Calculated properties

rhombohedral Li$_{2}$MgNb$_{4}$O$_{8}$ (R-3m, rhombohedral) by HSE06 => V/N 10.6 Å^3/atom
trigonal Y$_{2}$NF$_{2}$ (P-3m1, trigonal) by r2SCAN+D4 => V/N 13.9 Å^3/atom
wurtzite AlAs by r²SCAN => V/N 22.9 Å^3/atom [experimental value: AlAs (F-43m): volume 22.67 Å³/atom (diffraction)]
Ca3Mg6Ge2Si3 (P63/m) by r²SCAN => V/N 21.8 Å^3/atom
trigonal PtZr$_{2}$Se$_{6}$ (P-31m, trigonal) by r2SCAN+rVV10 => V/N 24.9 Å^3/atom
orthorhombic GeB$_{4}$O$_{7}$ (Pmn2$_{1}$, orthorhombic) by HSE06 => V/N 8.3 Å^3/atom
rhombohedral In$_{7}$Ir$_{9}$S$_{24}$ (R3, rhombohedral) by r2SCAN+rVV10 => V/N 18.7 Å^3/atom
triclinic (C$_{2}$H$_{6}$)(CH$_{4}$)(HCl)$_{2}$(PClF$_{2}$) (P1, triclinic) by r2SCAN+rVV10 => V/N 13.0 Å^3/atom